{"formula": "Bi1 Hf2 K1 O6", "sg": "R3", "xc": "LAK", "computed Eg [eV]": 3.99}
{"formula": "MoVTe4", "sg": "P-3m1", "xc": "DFT (LDA)", "computed Eg [eV]": 0.00}
{"formula": "Br1 I3 In1 Sc1", "sg": "P1", "xc": "optB88-vdW", "computed Eg [eV]": 1.70}
{"formula": "γ-selenium(IV) oxide", "case": "(001) biaxial strain, ε = -3%", "xc": "HSE06+D3(BJ)", "computed Eg [eV]": 5.21}
{"formula": "Ag2 Ca1 S2", "sg": "P-3m1", "xc": "GW (G₀W₀@HSE06)", "computed Eg [eV]": 2.11}
{"formula": "As1 Ga1 In1 P1", "sg": "Cm", "case": "+2% strain applied along the [001] axis", "xc": "HSE06@PBE", "computed Eg [eV]": 0.64}
{"formula": "cotunnite (lead(II) chloride)", "sg": "Pnma", "xc": "evGW@r2SCAN", "computed Eg [eV]": 5.80, "observed": "band gap = 4.86 eV (probably a direct gap, at an unstated temperature, from optical spectra, on microcrystals embedded in NaCl)"}
{"formula": "Fe3 Mn1 Ni8", "sg": "Fmmm", "case": "+4.5% shear deformation between [001] and [010]", "xc": "DFT-PBEsol", "computed Eg [eV]": 0.00}
{"formula": "Ir7 Sn1", "sg": "Fm-3m", "xc": "MVS", "computed Eg [eV]": 0.00}
{"formula": "Cd1 In6 Sr2", "sg": "P-3m1", "xc": "HSEsol", "computed Eg [eV]": 0.00}
{"formula": "BeZnSeTe", "sg": "Pmm2", "xc": "DFT-HSE06", "computed Eg [eV]": 2.29}
{"formula": "Zn2InPN4", "sg": "I-4", "xc": "DFT-HSE06", "computed Eg [eV]": 2.79}
{"formula": "Cd1 F4 Pb1", "sg": "P4/mmm", "case": "pressurized to 10 GPa", "xc": "DFT-r2SCAN", "computed Eg [eV]": 3.65}
{"formula": "PX-phase PTO", "xc": "DFT-HSE06", "computed Eg [eV]": 3.48}
{"formula": "wurtzite gallium(III) phosphide", "sg": "P6_3mc", "case": "+3.38% shear deformation between [1-100] and [11-20]", "xc": "DD-r2SCANH", "computed Eg [eV]": 1.90, "observed": "GaP (P63mc): band gap = 2.19 eV (nanostructure, film, 10 K, photoluminescence excitation)"}
{"formula": "ZrNbZn6", "sg": "Amm2", "xc": "vdW-DF2", "computed Eg [eV]": 0.00}
{"formula": "Ga4 S7 Sn1", "sg": "Pc", "xc": "GLLB-SC", "computed Eg [eV]": 3.66, "observed": "band gap = 3.1 eV (monoclinic)"}
{"formula": "PdWS2Se2", "sg": "P-3m1", "xc": "DFT-HSE06", "computed Eg [eV]": 0.00}
{"formula": "Hf2 N2 O1", "sg": "C2/m", "case": "(001) biaxial strain, ε = +1%", "xc": "MS2", "computed Eg [eV]": 2.18}
{"formula": "Mn1 Ni1 Zn2", "sg": "I4/mmm", "case": "pressurized to 3 GPa", "xc": "PBEsol+DMFT", "computed Eg [eV]": 0.00}
{"formula": "C3H6N6O5", "sg": "P2_1/c", "case": "pressurized to 3 GPa", "xc": "DFT-r2SCAN", "computed Eg [eV]": 2.09}
{"formula": "Pd5 Pt1", "sg": "P-62m", "xc": "MS-PBEl", "computed Eg [eV]": 0.00}
{"formula": "BaTiO3", "sg": "Amm2", "case": "+3.6% shear strain between [001] and [010]", "xc": "DFT-PBEsol", "computed Eg [eV]": 1.84, "observed": "unstrained BaTiO3 (P4mm): band gap = 3.55 eV (polycrystal, optical band gap)"}
{"formula": "C10Br8", "sg": "P21/c", "xc": "HSE06+D3(BJ)", "computed Eg [eV]": 2.75}